γ-GaSe in R3m
functional: SCAN+rVV10
V/N: 24.4 Å3/atom
experimental value: GaSe (P63/mmc): volume = 24.24 Å³/atom (diffraction)

Ga5In3N6As2 in No. 156
functional: HSE06 hybrid DFT
V/N: 15.5 Å3/atom

LaSeCl in No. 62
functional: DFT (PBEsol)
V/N: 24.3 Å3/atom

Ca2HgGe in No. 225
functional: MACE-MPA-0 (machine-learned potential)
V/N: 25.6 Å3/atom